First-principles data

[PBEsol] ordered InAs0.5Sb0.5 in P3m1, #156: cell parameter a = 4.449 Å, lattice constant c = 7.326 Å, crystallographic density Dx = 5.637 g/cm³, mean nearest-neighbor separation = 2.689 Å, shortest interatomic distance d_min = 2.644 Å
[PBEsol] Ti3C2F in P-4m2, #115, N substitutional on C (NC), 12.5% N substitution: cell parameter a = 2.901 Å, lattice constant c = 7.885 Å, average nearest-neighbor distance at the 6-coordinate dopant site = 2.181 Å, atomic volume change ΔΩ/Ω0 = -1.579 %
[PBEsol] Mg7Li in P-6m2, #187, Ag substitutional on Mg (AgMg) (site 2 of 3), substituted fraction x = 1/21: cell parameter a = 6.275 Å, lattice constant c = 5.040 Å, average nearest-neighbor distance at the 12-coordinate dopant site = 3.056 Å, atomic volume change ΔΩ/Ω0 = -2.460 %
[PBEsol] AuCuAl4 in I422: cell parameter a = 6.157 Å, lattice constant c = 5.058 Å, crystallographic density Dx = 6.381 g/cm³, mean nearest-neighbor separation = 2.613 Å, shortest interatomic distance d_min = 2.529 Å
[PBEsol] CuRh2S4 in I41/amd, #141, Ga substitutional on Cu (GaCu), substituted fraction x = 1/4: cell parameter a = 6.908 Å, lattice constant c = 9.782 Å, average nearest-neighbor distance at the 4-coordinate dopant site = 2.327 Å, atomic volume change ΔΩ/Ω0 = 1.644 %
[PBEsol] Fe5Co2Ni3 in P4/mmm, #123, Zn substitutional on Fe (ZnFe) (next to 8 Co and 4 Fe), 10% Zn substitution: cell parameter a = 2.492 Å, lattice constant c = 17.45 Å, average nearest-neighbor distance at the 12-coordinate dopant site = 2.487 Å, atomic volume change ΔΩ/Ω0 = 0.590 %
[PBEsol] monoclinic zirconium(IV) oxide: cell parameter a = 5.128 Å, b = 5.212 Å, lattice constant c = 5.296 Å, crystallographic density Dx = 5.864 g/cm³, mean nearest-neighbor separation = 2.083 Å, β (conventional cell) = 99.61 deg [experiment: a = 5.147, b = 5.205, c = 5.319 Å (powder XRD, on the paper's own axes), density = 5.7 g/cm³ (baddeleyite, specific gravity)]
[PBEsol] HfZr3C3N in R3m, Na substituting for Hf, 1 in 4: cell parameter a = 3.280 Å, lattice constant c = 32.13 Å, average nearest-neighbor distance at the 6-coordinate dopant site = 2.397 Å, atomic volume change ΔΩ/Ω0 = 0.483 %